Calculated properties

orthorhombic barium titanate | r2SCAN | conduction-band effective mass: 0.79 m_e [expt.: BaTiO3 (P4mm): electron mass 6.5 m_e]
InGaP2 (Cmmm), 3 + 3 superlattice | HSE06 | mean atomic volume: 24.1 Å³/atom
trigonal TaNbMo2C2 (P3m1) | PBEsol | DOS within ~0.4 eV of EF: 0.372 states/eV per atom
Ni2Pd2GeSi (P4mm), 1 + 1 superlattice | MACE-MPA-0 (machine-learned potential) | enthalpy of formation: -0.40 eV/atom
hexagonal InB2 (P6/mmm) | PBEsol+SOC | enthalpy of formation: 0.52 eV/atom
GaTeSiAs, nanosheet, parallel-stacked bilayer, Te on top of Si | r2SCAN+D3(BJ) (remark: doubtful) | valence band maximum below the vacuum level: 5.54 eV
hexagonal ZrAuGa (P63/mmc) | mBEEF | mean atomic volume: 18.0 Å³/atom
trigonal Lu2H2ClI3 (P3m1) | optB88-vdW (remark: doubtful: it includes the strain energy of another functional's geometry) | enthalpy of formation: -1.55 eV/atom
tetragonal AgScS2 (I-42d) | PET-MAD-S 1.6 (machine-learned potential) | enthalpy of formation: -1.32 eV/atom
orthorhombic Mo2CoCu (Pmm2) | r2SCAN+rVV10 | enthalpy of formation: 0.22 eV/atom
tetragonal MnCo3 (P4/mmm) | MACE-MPA-0 (machine-learned potential) | c44: 132.9 GPa | highest Γ-point phonon frequency of the simulation cell: 207.8 1/cm | Poisson's ratio (Hill): 0.363
monoclinic Na2ZnFeF6 (C2/m), periodic 1/1 multilayer | r2SCAN-L | net magnetization: 0.40 μB per atom
Zr3Ti3CN2 (P31m), 1 + 1 superlattice | WC (remark: doubtful) | net magnetization: 0.08 μB per atom
hexagonal V2CGe (P63/mmc) | optB88-vdW (remark: doubtful: it includes the strain energy of another functional's geometry) | enthalpy of formation: -0.52 eV/atom
orthorhombic SrCaNi2Sn2Ge4 (Amm2), periodic 1/1 multilayer | r2SCAN | theoretical density: 6.266 g/cm^3 | nearest-neighbor distance averaged over all atoms: 2.597 Å | unit-cell parameter a: 6.330 Å | b: 6.344 Å | unit cell dimension c: 10.20 Å | average bond length from Sr to its 17 closest atoms: 3.419 Å
monoclinic Cr2TiTe2Se2 (P21/m), periodic 2/2 multilayer | vdW-DF2 (remark: doubtful: it includes the strain energy of another functional's geometry) | enthalpy of formation: -0.43 eV/atom
monoclinic LaGdTa2O8 (P2), periodic 1/1 multilayer | MACE-MPA-0 (machine-learned potential) | enthalpy of formation: -3.42 eV/atom
hexagonal cadmium telluride | HSE12 | mean atomic volume: 35.1 Å³/atom [expt.: CdTe (F-43m): volume 34.01 Å³/atom (diffraction)]
tetragonal SrCaTi2O6 (P4/mmm), periodic 2/2 multilayer | DD-r2SCANH | median ħω of optical transitions: 8.197 eV
TaNbV4 (F-43m) | r2SCAN | theoretical density: 8.796 g/cm^3 | nearest-neighbor distance averaged over all atoms: 2.661 Å | unit-cell parameter a: 7.118 Å | average bond length from V to its 6 closest atoms: 2.517 Å
gamma'-molybdenum monocarbide | PBEsol | DOS within ~0.4 eV of EF: 0.391 states/eV per atom
rhombohedral Ti2GaC (R3m) | SG4 (remark: doubtful: it includes the strain energy of another functional's geometry) | enthalpy of formation: -0.81 eV/atom
NiAs-type scandium monotelluride | WC | DOS within ~0.4 eV of EF: 0.785 states/eV per atom
wurtzite ZnS (P63mc) | PBEsol | mh* (harmonic average over directions): 0.438 m_e | G_Hill: 33.78 GPa | Young's modulus (Voigt–Reuss–Hill average): 88.63 GPa | c11: 126.3 GPa | c12: 59.83 GPa | c13: 46.74 GPa [expt.: hole mass 1.4 m_e (along c, top), shear modulus 33.3 GPa (single crystal), Young's modulus 87.3 GPa (single crystal), C11 122 GPa (single crystal, ultrasonic), C12 59 GPa (single crystal, ultrasonic), C13 50.9 GPa]
hexagonal Ti2MgZnGa2 (P-6m2), periodic 1/1 multilayer | r2SCAN | θD^el: 472.4 K
monoclinic Ir4SiGe (P21/c), periodic 2/2 multilayer | r2SCAN | mean atomic volume: 13.9 Å³/atom
tetragonal YScN2 (P4/mmm), periodic 1/1 multilayer | HSE06 (remark: doubtful) | conduction-band effective mass: 0.24 m_e
monoclinic ZrTiO4 (zirconium titanate) (P21/m), periodic 4/4 multilayer | HSE06 | calculated band gap: 4.19 eV [expt.: ZrTiO4 (alloy, Pbcn): band gap 3.65 eV (diffuse reflectance at room temperature)]
orthorhombic Ta3Ti3WIr5 (Cmmm), periodic 2/2 multilayer | HSE06 | calculated band gap: 0.00 eV
rhombohedral InBiTeSe (R-3m), periodic 2/2 multilayer | r2SCAN | compression modulus: 35 GPa
rocksalt calcium oxide | rSCAN | mh* (harmonic average over directions): 0.875 m_e
Ir2Co3 (I4/mmm) | vdW-DF-cx (remark: doubtful: it includes the strain energy of another functional's geometry) | enthalpy of formation: 0.04 eV/atom